Simulation summary

Calculations on BaCuC2O6 (P-1, No. 2) with r2SCAN+U yield a total magnetic moment per atom of 0.0 μ_B/atom.
With r2SCAN, we obtain for KLiZnO2 (C2/m) a compression modulus of 68 GPa.
Calculations on Hf3ScSi4 (Pm, No. 6) with r2SCAN yield a NN Si–Si separation of 2.43 Å, a NN Hf–Si separation of 2.69 Å and a NN Sc–Si separation of 2.71 Å.
Calculations on CoCuSiS4 (Imma, No. 74) with r2SCAN yield a compression modulus of 116 GPa.
Calculations on Cu3Ca2Ge2 (C2/m, No. 12) with r2SCAN yield a compression modulus of 71 GPa.
With HSE06, we obtain for beta-YbLaS3 a calculated E_g^dir of 1.79 eV. When YbLaS3 (Pnma) is measured, the band gap is 1.6 eV (diffuse reflectance).
Calculations on In6PdRh5 (Cmmm, No. 65) with r2SCAN yield a Bader partial charge averaged over Rh sites of -0.70 e, a Bader partial charge averaged over Pd sites of -0.57 e and a Bader partial charge averaged over In sites of 0.68 e.
Calculations on MgSrBaP2 (Cmc21, No. 36) with r2SCAN+rVV10 yield a Bader partial charge averaged over Ba sites of 1.34 e, a Bader partial charge averaged over Sr sites of 1.38 e, a Bader partial charge averaged over Mg sites of 1.57 e and a Bader partial charge averaged over P sites of -2.14 e.
With r2SCAN+rVV10 shifted to the HSE06 gap, we obtain for (H3O)ClO4 (P21/c) a photon energy hν at the 1 per micron onset of direct absorption of 8.91 eV, a calculated absorption onset relative to the band gap of 0.96 eV, a photon energy hν at the 10 per micron onset of direct absorption of 9.40 eV, an absorption coefficient at 589 nm from direct transitions of 0.00 per μm and a limiting efficiency of a 0.5-micrometre-thick solar cell based on the direct absorption spectrum of 0.0 %.
Calculations on Ru2CoV (P4/mmm, No. 123) with r2SCAN yield a compression modulus of 263 GPa.
With r2SCAN, we obtain for ZnCoSc2 (P4/mmm, No. 123) a plasma frequency ω_p of 4.07 eV, an rms Fermi velocity ⟨v_F²⟩^(1/2) of 4.60 ×10⁵ m/s, a λ × ρ_0 of 14.4 ×10⁻¹⁶ Ω m², a minimum plasma frequency of 2.72 eV, a plasma frequency along the direction where it is highest of 4.60 eV and a ρλ along the most favorable axis of 11.6 ×10⁻¹⁶ Ω m².
With r2SCAN shifted to the HSE06 gap + SOC, we obtain for Bi2Se2ICl (P3m1, No. 156) a static index of refraction (electronic only) of 3.22, an ε_inf of 10.4, a refractive index n (λ = 589 nm) of 3.58, a long-wavelength birefringence of 0.401, a birefringence value (Δn) at λ = 589 nm of 0.312 and a photon energy hν at the 1 per micron onset of direct absorption of 0.93 eV.
With r2SCAN shifted to the HSE06 gap, we obtain for CdCN2 (R-3m) a static index of refraction (electronic only) of 2.02, an ε_inf of 4.09, a refractive index n (λ = 589 nm) of 2.07, a long-wavelength birefringence of 0.668, a birefringence value (Δn) at λ = 589 nm of 0.733 and an Abbe's number of 28.
Calculations on C6H12CaO12Zn (C2/c) with r2SCAN+rVV10 yield a compression modulus of 34 GPa.
With HSE06, we obtain for K5RbF6 (C2/m, No. 12) a calculated E_g of 8.1 eV.
With r2SCAN, we obtain for Li2RbH3 (I4/mmm, No. 139) a magnitude of the Li quadrupole coupling constant of 0.041 MHz and a highest nuclear quadrupole resonance frequency of lithium of 0.020 MHz.
Calculations on Ni9O10 (P-1, No. 2) with r2SCAN+U yield a compression modulus of 189 GPa.
Calculations on AlIrSi (Pmn21, No. 31) with r2SCAN yield an Im ε_inter at ħω = 3 eV of 14 and an Im ε_inter at ħω = 5 eV of 13.
Calculations on La2Se3O9 (Pnma, No. 62) with r2SCAN yield an energy separation between the two highest valence bands of 0.00 eV.
Calculations on La10Si3Sb3 (P-62m) with r2SCAN yield a Sb 5s orbital occupancy per atom of 1.5, a centre of gravity of the occupied Sb 5s states with respect to the Fermi energy of -9.39 eV, a Sb 5p orbital occupancy per atom of 3.6 and a centre of gravity of the occupied Sb 5p states with respect to the Fermi energy of -2.71 eV.
Calculations on Pd5ZnAl6 (P2/m) with r2SCAN yield a mean Bader basin volume V_Bader of Pd of 22.4 Å³, a mean Bader basin volume V_Bader of Zn of 16.4 Å³ and a mean Bader basin volume V_Bader of Al of 7.1 Å³.
Calculations on CaMg4Rh (Pmma) with r2SCAN yield a bandwidth of hyperbolic dispersion of 0.00 eV and a mean ε2 over 800–2500 nm (interband only, no Drude term) of 42.
With r2SCAN, we obtain for TiHoGe (P4/nmm, No. 129) a total mag. moment w/o 4f contribution of 0.49 μB per formula unit, a μ₀M (excl. 4f moments) of 0.092 T and a spin polarization P at E_F (%, excl. 4f moments) of -32.
With r2SCAN, we obtain for Mg2CuO3 (C2/m, No. 12) a shear elastic modulus of 98.7 GPa, a Young's modulus of 244 GPa, a Poisson's ratio σ of 0.24, a mass density of 4.69 g cm⁻³, a hydrostatic bulk modulus of 140 GPa and a universal anisotropy index (5G_V/G_R + K_V/K_R − 6) of 0.91.
With r2SCAN, we obtain for GaZn2IrBa (P4/mmm, No. 123) a Bader partial charge averaged over Ba sites of 1.26 e, a Bader partial charge averaged over Ir sites of -1.48 e, a Bader partial charge averaged over Zn sites of 0.06 e and a Bader partial charge averaged over Ga sites of 0.11 e.
With HSE06, we obtain for BaBiAsO6 (P312) a calculated E_g^dir of 3.25 eV, a calculated band gap with SOC of 3.21 eV and a calculated minimum direct band gap with spin-orbit coupling of 3.27 eV.
Calculations on MnCe3Na4S8 (R-3m, No. 166) with r2SCAN yield a total magnetic moment per atom of 0.4 μ_B/atom.
Calculations on the 119Sn Mössbauer spectrum of La2PtSn (Amm2) with r2SCAN yield a Sn Mössbauer shift δ (w.r.t. CaSnO3 or SnO2) of 1.91 mm/s, a Mössbauer quadrupole splitting of tin of 0.73 mm/s, a Sn-site V_zz of -7.75 ×10²¹ V/m² and an EFG asymmetry parameter η at the Sn site of 0.96.
Calculations on Zn3Ba2 (Cmcm, No. 63) with r2SCAN yield a plasma frequency ω_p of 3.09 eV, an rms Fermi velocity ⟨v_F²⟩^(1/2) of 3.76 ×10⁵ m/s, a λ × ρ_0 of 22.1 ×10⁻¹⁶ Ω m², a minimum plasma frequency of 2.36 eV, a plasma frequency along the direction where it is highest of 3.47 eV and a ρλ along the most favorable axis of 18.1 ×10⁻¹⁶ Ω m².
Calculations on InPdTi2 (P4/mmm, No. 123) with r2SCAN yield an Im ε_inter at ħω = 3 eV of 12 and an Im ε_inter at ħω = 5 eV of 14.
Calculations on CrCoMg30O32 (P4/mmm, No. 123) with r2SCAN+U yield an electron density-of-states effective mass of 12 m₀, an effective DOS N_c (T = 300 K) of 1.1e+21 cm⁻³, a gap to the next-higher conduction band in the same spin channel of 0.26 eV, a ΔE from CBM to opposite-spin CBM of 0.78 eV, a hole density-of-states effective mass of 15 m₀ and an effective density of states in the valence band at 300 K of 1.4e+21 cm⁻³.
Calculations on FeEr2Si2 (C2/m, No. 12) with r2SCAN yield a formation energy from the elements of -0.7 eV/atom.